HfSeTe (Cm, #8), Va_Se (q = 0) defect (site 3 of 3), supercell size: 27 atoms by r²SCAN+D3(BJ) → density of electronic states g(E) within roughly 0.4 eV on either side of the Fermi level 0.380 states/eV per atom
Hf4Zr2GaBi2 (Amm2, #38) by LAK → density of electronic states g(E) within roughly 0.4 eV on either side of the Fermi level 0.361 states/eV per atom
GeSi2C2Sn (Pmm2) by r²SCAN → density of electronic states g(E) within roughly 0.4 eV on either side of the Fermi level 0.151 states/eV per atom
OsRuAl4 (Pmc21, #26) by r²SCAN+rVV10 → density of electronic states g(E) within roughly 0.4 eV on either side of the Fermi level 0.363 states/eV per atom
Pd7ZnAs2Te2 (I4/mmm, #139), Va_Pd (q = 0) defect (10-fold site), supercell size: 24 atoms by HSE06 → density of electronic states g(E) within roughly 0.4 eV on either side of the Fermi level 0.335 states/eV per atom
TaNb3Ru2 (Amm2, #38) by HSE06 (remark: doubtful: the average over energy may be far from the value at the Fermi level itself, and can even change the other way) → density of electronic states g(E) within roughly 0.4 eV on either side of the Fermi level 0.598 states/eV per atom
Mn3Pd4Zn (I4/mmm, #139), Va_Mn (q = 0) defect (next to 4 Mn and 8 Pd), supercell size: 32 atoms by r²SCAN+rVV10 → density of electronic states g(E) within roughly 0.4 eV on either side of the Fermi level 0.286 states/eV per atom, spin polarisation near the Fermi level -1.64 %, total magnetic moment per cell 4.642 Bohr magnetons, largest atomic spin magnetic moment 4.269 Bohr magnetons
In3Te4 (P-43m), Cd substituting for In, 1 in 12 by HSE06 → density of electronic states g(E) within roughly 0.4 eV on either side of the Fermi level 0.375 states/eV per atom
Au3Ag12Cu (P4/mmm, #123), Pb_Ag defect (site 1 of 5), 1 out of 24 by r²SCAN+SOC → density of electronic states g(E) within roughly 0.4 eV on either side of the Fermi level 0.294 states/eV per atom
Nb4InC2P (P-6m2, #187), Cl_P defect, 1 out of 4 by r²SCAN → density of electronic states g(E) within roughly 0.4 eV on either side of the Fermi level 0.411 states/eV per atom
D019 Ti3Sn (P63/mmc), Pb substituting for Sn, 25% Pb by r²SCAN+rVV10 → density of electronic states g(E) within roughly 0.4 eV on either side of the Fermi level 1.112 states/eV per atom
Ba4IrCuZn2 (P-6m2), neutral Ba vacancy (next to 3 Ir and 3 Zn), 32-atom cell by HSE06 → density of electronic states g(E) within roughly 0.4 eV on either side of the Fermi level 0.549 states/eV per atom
LaPt6Ge3Si (P-6m2, #187), Va_Ge (q = 0) defect, supercell size: 33 atoms by HSE06 → density of electronic states g(E) within roughly 0.4 eV on either side of the Fermi level 0.312 states/eV per atom
Ba2Ga2SnGeSb6 (Pm) by GAM → density of electronic states g(E) within roughly 0.4 eV on either side of the Fermi level 0.264 states/eV per atom
YCu2O4 (C2/c, #15), Cd_Cu defect, 1 out of 8 by TM → density of electronic states g(E) within roughly 0.4 eV on either side of the Fermi level 0.261 states/eV per atom, spin polarisation near the Fermi level 10.70 %, total magnetic moment per cell 1.95 Bohr magnetons, largest atomic spin magnetic moment 0.485 Bohr magnetons
Pd5InGe (P4/mmm, #123), Li_Pd defect (12-fold site), 1 out of 20 by LDA → density of electronic states g(E) within roughly 0.4 eV on either side of the Fermi level 0.310 states/eV per atom
VRuCoPt (Pmmm, #47), Pt_V (q = 0) defect, supercell size: 32 atoms by HSEsol → density of electronic states g(E) within roughly 0.4 eV on either side of the Fermi level 0.508 states/eV per atom
BaAuZnIn (R3m, #160), Hg_In defect, 1 out of 8 by AM05 → density of electronic states g(E) within roughly 0.4 eV on either side of the Fermi level 0.644 states/eV per atom
Ir3Ni5 (Cmmm, #65), Va_Ni (q = 0) defect (site 2 of 3), supercell size: 32 atoms by r²SCAN+rVV10 → density of electronic states g(E) within roughly 0.4 eV on either side of the Fermi level 1.398 states/eV per atom
Ba2MgAg3Zn4 (C222, #21), Ga_Zn defect (site 1 of 3), 1 out of 12 by r²SCAN → density of electronic states g(E) within roughly 0.4 eV on either side of the Fermi level 0.562 states/eV per atom
Mg6InAl (P4/mmm, #123), Cd_Mg defect (next to 4 In and 8 Mg), 1 out of 24 by MS1 → density of electronic states g(E) within roughly 0.4 eV on either side of the Fermi level 0.399 states/eV per atom
RuPtGa2 (P4/mmm, #123), Va_Pt (q = 0) defect, supercell size: 32 atoms by PBEsol → density of electronic states g(E) within roughly 0.4 eV on either side of the Fermi level 0.339 states/eV per atom
Cu2CdSnSe2Te2 (Fmm2, #42), Ag_Cu defect, 1 out of 8 by MS0 → density of electronic states g(E) within roughly 0.4 eV on either side of the Fermi level 0.129 states/eV per atom
WSn3S4Se4 (R3m, #160), Va_Sn (q = 0) defect, supercell size: 48 atoms by r²SCAN → density of electronic states g(E) within roughly 0.4 eV on either side of the Fermi level 0.304 states/eV per atom
Sc3Cu4Sn2 (P31m, #157), Fe_Cu defect (9-fold site), 1 out of 12 by N12 → density of electronic states g(E) within roughly 0.4 eV on either side of the Fermi level 0.701 states/eV per atom, spin polarisation near the Fermi level -10.76 %, total magnetic moment per cell 2.808 Bohr magnetons, largest atomic spin magnetic moment 2.287 Bohr magnetons
YCd7Se8 (Fmm2), close pair by TM → density of electronic states g(E) within roughly 0.4 eV on either side of the Fermi level 0.154 states/eV per atom
VSi2 (I4/mmm) by HSE06 → density of electronic states g(E) within roughly 0.4 eV on either side of the Fermi level 0.319 states/eV per atom
Ir3RhAl6 (P3m1), neutral Al vacancy (site 5 of 6), 30-atom cell by SCAN → density of electronic states g(E) within roughly 0.4 eV on either side of the Fermi level 0.467 states/eV per atom
MnPd2Ga (P4/mmm, #123) by r²SCAN → density of electronic states g(E) within roughly 0.4 eV on either side of the Fermi level 0.416 states/eV per atom, spin polarisation near the Fermi level -34.48 %, largest atomic spin magnetic moment 4.079 Bohr magnetons
Ti4Nb3 (P21/m, #11) by PBEsol → density of electronic states g(E) within roughly 0.4 eV on either side of the Fermi level 1.589 states/eV per atom
Sr5CaZn6 (C2/m, #12) by mBEEF → density of electronic states g(E) within roughly 0.4 eV on either side of the Fermi level 0.697 states/eV per atom
NiPt (Pmc21) by PBEsol → density of electronic states g(E) within roughly 0.4 eV on either side of the Fermi level 1.518 states/eV per atom, spin polarisation near the Fermi level -36.90 %, largest atomic spin magnetic moment 0.674 Bohr magnetons; vs measured: Ni0.5Pt0.5 (alloy, Fm-3m): ordered moment = 0.28 μB (for Ni, magnetic diffuse neutron scattering)